Crystal, Space group, System, Method, Result, expt.
ZrSiO4, Cmmm, -, HSE03, theoretical smallest direct gap 2.741 eV, -
titanium tin sulfide TiSnS₄, Imma, -, LAK, theoretical band gap 0.47 eV, -
iron nickel sulfide FeNiS₂, Fd3̄m, -, rVV10, theoretical band gap 0.00 eV, -
thallium monoselenide, P6₃/mmc, "+1% biaxial strain in the (0001) plane, other dimensions held", PBE+D3, density of states within about 0.2 eV of the Fermi level 0.543 states/eV per atom; mean Fermi velocity 5.400 10⁵ m/s, -
hexagonal boron nitride, -, at 3 GPa, GW (G0W0@PBE), theoretical smallest direct gap 4.868 eV, "BN (hexagonal (layered), P63/mmc): smallest direct gap 6.42 eV (film, 300 K, photocurrent excitation spectroscopy)"
calcium iron tungsten oxide Ca₄FeWO₈, Cmmm, -, DFT (r2SCAN), largest spin moment on one atom 3.770 μB, -
tungsten vanadium oxide WVO₄, Pmma, spins ferromagnetic, hybrid DFT (HSE06), theoretical band gap 0.00 eV, -
face-centered cubic palladium, -, -, PET-OMAD-S (machine-learned potential), volume 14.5 Å³ per atom, volume 14.71 Å³/atom (diffraction)